1. Co5Pt4(109) surface [I4/mmm, #139]: DFT (r2SCAN) work function 5.0 eV
2. HfSn2O6 [Pmma, #51]: hybrid DFT (HSE06) calculated least direct gap 3.14 eV, calculated band gap with spin-orbit coupling 3.14 eV
3. RbCu2TaS4 [C2/m]: hybrid DFT (HSE06) calculated band gap 0.0 eV
4. LiSb2Te2 [Cm, #8]: r²SCAN+rVV10 net moment 0.0 μB per atom
5. GaAlN2 [I-42d]: DFT (r2SCAN) density 4.75 g/cm³, energy above competing phases 14 meV/atom, cohesive energy 5.13 eV/atom
6. Bi8W7Se8S18 [P3, #143], spin-unpolarized: r²SCAN+rVV10 density 6.98 g/cm³, cohesive energy 4.46 eV/atom
7. CuMgBeInTe4 [Pc, #7]: r²SCAN+rVV10 volume 29 Å³ per atom
8. Sr6Mn2TiGe3O18 [P4mm], ion: H, by: interstitial, directions: 1: a search for hops corrected in HSE06 (with a learned potential, which alone relaxed some or all structures) migration barrier for interstitial H along the easiest path, by HSE06 0.33 eV
9. ordered Ba0.25Sr0.75O2 [Cmmm, #65]: hybrid DFT (HSE06) calculated least direct gap 4.33 eV
10. Ba5Sb2O2 [P4/mmm, #123]: r²SCAN+rVV10 net moment 0.0 μB per atom
11. CsMoTcO7 [Pmn21], (100) surface: r²SCAN+U+rVV10 surface energy 0.4 J/m²
12. Ga19Sn5IrO40 [Cm, #8]: G0W0 with spin-orbit coupling calculated band gap 2.4 eV
13. Ti7C4Bi3 [Immm, #71]: a learned potential, on a structure that the potential relaxed and DFT didn't volume by a learned potential, on a structure that it relaxed and DFT didn't 15.90 Å³ per atom, formation energy by a learned potential, on a structure that it relaxed and DFT didn't -0.635 eV per atom, energy above rivals by a learned potential, on a structure that it relaxed and DFT didn't 23 meV per atom
14. ordered Mg0.5Zn0.5O [R-3m, #166]: DFT (r2SCAN) calculated band gap 3.4 eV [lab value: Mg0.5Zn0.5O (alloy): band gap = 4.5 eV (film, metastable solid solution)]
15. CeCo4B4-type YRh4B4: DFT (r2SCAN) volume 12 Å³ per atom [lab value: volume = 11.59 Å³/atom (diffraction)]
16. HfRuIrIn [P42/mmc]: DFT (r2SCAN) volume 17 Å³ per atom